DFT results

At the DFT (PBEsol) level, L11 CuNi (-2% (0001) biaxial strain) shows a strain component in the direction normal to (0001) of 1.304 %.
At the r2SCAN meta-GGA level, K2NbO6Ta [R3m, No. 160] ((0001)-plane biaxial strain: -2.25%, cell clamped out of plane) (remark: doubtful) shows a direction-averaged hole mass m_h (harmonic mean) of 1.404 m₀.
According to PW91, FeLiMnNi [Pmmm, No. 47] has a density of states within about 0.2 eV of the Fermi energy of 0.753 states/eV per atom, an average electron speed at the Fermi level of 2.979 10⁵ m/s, a degree of spin polarisation around E_F of -59.32 % and a maximum local spin moment of 3.388 μB.
According to r2SCAN meta-GGA, BaCaHf2O6 [I4mm, No. 107] has a formation energy from the elements of -3.58 eV per atom.
According to r2SCAN meta-GGA, Ba3HfO9Ti2 [Pmm2, No. 25] ((001)-plane biaxial strain: +1.6%, cell clamped out of plane) has an electron band mass of 0.91 m₀.
According to DFT (PBE), IrLi4O6Ru [C2, No. 5] (+1.6% (010) biaxial strain) has a first-shell O bond distance (max.) of 2.250 Å and a strain component in the direction normal to (010) of -0.984 %.
According to MACE-MPA-0 (machine-learned potential), AlSi3Ti4 [Pm, No. 6] (-2.4% (010) biaxial strain) has an E_strain of 14.01 meV/atom and a mean in-plane stress σ_∥ (positive = tensile) of -6.433 GPa.
According to DFT (PBEsol), C3Ge2Pb [P3m1, No. 156] has a bulk modulus B_0 of 146 GPa.
According to DFT (PBEsol), Fe2Ni [P-3m1, No. 164] has an average volume per atom of 11.0 Å³ per atom.
At the SevenNet-0 (machine-learned potential) level, GaN6Sc2Y3 [Cm, No. 8] (remark: without LO-TO splitting) shows a highest optical phonon frequency at Γ of 608 cm⁻¹.
At the PET-OMat-S (machine-learned potential) level, NiPdSi2 [P21, No. 4] shows a polycrystalline shear modulus in the Voigt-Reuss-Hill approximation of 22.69 GPa, a polycrystalline Young's modulus (Hill) of 64.95 GPa, a ν_H of 0.431, a longitudinal sound velocity v_l (polycrystalline) of 5.151 km/s, a polycrystalline transverse sound velocity of 1.793 km/s and an elastic Debye temperature θ_D of 258.0 K.
According to rSCAN, a sheet of SnO2 (-1% uniaxial strain in its plane, at right angles to a shortest lattice vector) has a calculated bandgap energy of 3.45 eV.
At the PBE+D3(BJ) level, AlB5N6 [P-62m, No. 189] shows an average volume per atom of 9.5 Å³ per atom.
According to DFT (PBEsol), ordered Cd0.125Mg0.875 [P-6m2, No. 187] has a bulk modulus B_0 of 40 GPa.
According to DFT (PBE), ordered Mg0.75Zn0.25Se [Cm, No. 8] has a static dielectric constant ε_0 of 8.2.
At the LDA (VWN) level, Ti2MnFe [P4/mmm] (+1.5% biaxial strain in the (001) plane) shows a net spin moment of 0.10 μB per atom.
At the PBE+D3(BJ) level, a freestanding sheet of ordered In0.5Ga0.5S (remark: doubtful) shows a VBM depth below vacuum of 6.69 eV.
At the DFT (PBEsol) level, Mo2TaW [Cmm2, No. 35] shows a density of states within about 0.2 eV of the Fermi energy of 0.433 states/eV per atom, an average electron speed at the Fermi level of 7.097 10⁵ m/s, a polarization-averaged intraband plasma energy of 6.961 eV and an orientationally averaged ρλ figure of merit of 8.989 10⁻¹⁶ Ω m².
At the MACE-MPA-0 (machine-learned potential) level, O6Pb2SnZr [I4mm, No. 107] shows an average volume per atom of 14.7 Å³ per atom.
At the DFT (PBEsol) level, Re2Cr [P-3m1] (-1.2% biaxial strain in the (10-10) plane) shows a calculated bandgap energy of 0.00 eV.
According to DFT-LDA, Co7W [Pmm2, No. 25] (remark: doubtful: it includes the strain energy of another functional's geometry) has a formation energy from the elements of 0.06 eV per atom.
According to MACE-MPA-0 (machine-learned potential), GeO4Ti [P-421m, No. 113] has an average volume per atom of 10.2 Å³ per atom.
At the DFT (PBEsol) level, NbIr3 [Pm-3m] shows a cell length a of 3.882 Å, a mass per unit volume of 19.00 g/cm^3 and an average nearest-neighbour interatomic distance of 2.745 Å. Experiment gives it a = 3.89 Å (diffraction) and a density of 18.8 g/cm³ (L12).
At the DFT (PBE) level, LaNi2P2 [I4/mmm] (+3.6% shear strain between [110] and [001]) shows a density of states within about 0.2 eV of the Fermi energy of 0.392 states/eV per atom, an E_strain of 6.209 meV/atom and a σ_shear of 3.552 GPa.
According to DFT (PBEsol), Ga5Al3N8 [P3m1] (-0.5% uniaxial strain along [1-100]) has a direction-averaged hole mass m_h (harmonic mean) of 0.676 m₀, an E_strain of 0.272 meV/atom and a σ (uniaxial, tension positive) of -1.502 GPa.
According to MS2, TaNb2W3C5 [Cm] (+2% biaxial strain in the (010) plane) has a calculated bandgap energy of 0.00 eV.
According to GW (G0W0 from PBE), LaO3Sc [P3m1, No. 156] (at 16 gigapascals) has a calculated smallest direct gap of 5.719 eV. When LaO3Sc (Pnma) at ambient pressure is measured, the band gap is 6.0 eV (onset of optical conductivity).
At the PBEsol+D3(BJ) level, Ag2AlGaS4 [I-4] shows an average volume per atom of 20.2 Å³ per atom.
According to DFT (PBEsol), Ge3Si4Sn5 [P3m1, No. 156] (uniaxial strain ∥ [1-100]: -3%) (remark: doubtful) has an E_strain of 5.318 meV/atom.
According to DFT (PBEsol), ordered In1.5Al0.5O3 [R3, No. 146] (uniaxial strain ∥ [1-100]: +0.75%) has an average strain perpendicular to the loading direction of -0.253 %.
According to DFT (PBE), CdO6Sn5 [Cm, No. 8] has a calculated smallest direct gap of 0.930 eV.
At the DFT (PBE) level, κ-Fe3AlC [Pm-3m] (+1.5% uniaxial strain along [001]) shows a density of states within about 0.2 eV of the Fermi energy of 0.954 states/eV per atom, a degree of spin polarisation around E_F of -53.83 % and a maximum local spin moment of 1.065 μB.